AuPS4 (C2/c, no. 15) by DFT (r2SCAN) => theoretical least direct gap 1.73 eV
Th2USb2As3 (P4/nmm, no. 129) by DFT (r2SCAN) => density 9.12 g/cm³, energy above competing phases 9 meV/atom, cohesive energy 5.04 eV/atom, states at Fermi level 0.32 per eV per atom
niobium monoxide (NbO) (Pm-3m, no. 221) by DFT (PBE) => density 7.15 g/cm³, energy above competing phases -75 meV/atom, cohesive energy 7.07 eV/atom, states at Fermi level 0.40 per eV per atom; vs measured: density 7.3 g/cm³ (cubic, theoretical density), cohesive energy 7.3 eV per atom (heat of atomization of crystalline solid)
AgVOF5 (Imm2, no. 44) by r2SCAN+rVV10 => volume 13.5 Å³/atom
GdCoSi2 (Cmcm) by DFT (PBE) => largest atomic moment 6.96 μB, magnetisation 0.00 T, size of the spin polarisation at Fermi level 0.0 %, lead of parallel spins over the best other order -5 meV per magnetic atom
LaV2Ru2Be intermetallic (Cmcm, no. 63) by r2SCAN+rVV10 => net magnetic moment 0.00 μB/atom
cobalt oxyfluoride (CoOF) (Pnma, no. 62) by r2SCAN+U => density 4.58 g/cm³
manganese tellurite (MnTeO3) (Cc, no. 9) by r2SCAN+U => largest altermagnetic splitting 0.63 eV, mean altermagnetic splitting 0.111 eV, lead of the best altermagnetic order over the best other 3.2 meV per magnetic atom
KSbSe2 (C2/c) by HSEsol => formation energy -0.76 eV/atom
Mg2FeH5 (magnesium iron hydride) (I4/mmm, no. 139) by hybrid DFT (HSE06) => theoretical least direct gap 2.30 eV
RbMn2Be2P3 (rubidium manganese beryllium phosphide) (P4mm, no. 99) by r2SCAN+rVV10 => formation energy -0.51 eV/atom
LiCuRh2Te4 (P-3m1) by DFT (r2SCAN) => density 7.74 g/cm³, energy above competing phases 74 meV/atom, cohesive energy 3.64 eV/atom, states at Fermi level 0.36 per eV per atom
InAlSe2 (I4/mcm) by r2SCAN+rVV10 => formation energy -0.83 eV/atom
cesium strontium iodide (CsSrI3) (Cmcm, no. 63) by DFT (r2SCAN) => shear modulus 6 GPa, Young's modulus 16 GPa
bismuth pentafluoride (BiF5) (C2/c, no. 15) by r2SCAN+D4 => formation energy -1.96 eV/atom
magnesium hexafluorozirconate (MgZrF6) (P312, no. 149) by r2SCAN0 => volume 13.1 Å³/atom
K3BP2 (C2/c, no. 15) by DFT (PBE) => theoretical least direct gap 1.97 eV
KCuSe2 (potassium copper selenide) (Pmmm, no. 47) by DFT (r2SCAN) => volume 27.2 Å³/atom
LiSrHTe (P3m1, no. 156) by DFT (PBE) => density 4.32 g/cm³, energy above competing phases 49 meV/atom, cohesive energy 3.01 eV/atom
La3CoO (lanthanum cobalt oxide) (P-3m1, no. 164) by DFT (r2SCAN) => formation energy -1.14 eV/atom
LiAg3S2 (Pccm) by r2SCAN+rVV10 => net magnetic moment 0.00 μB/atom
RbFe(CO3)2 (P-42_1m, no. 113) by DFT (r2SCAN) => formation energy -1.60 eV/atom
Fe3As (iron arsenide) (I4/mmm, no. 139) by DFT (r2SCAN) => net magnetic moment 2.07 μB/atom
Nb3Rh intermetallic (Cmmm, no. 65) by DFT (r2SCAN) => volume 16.9 Å³/atom; vs measured: Nb3Rh (Pm-3n): volume 16.73 Å³/atom (diffraction)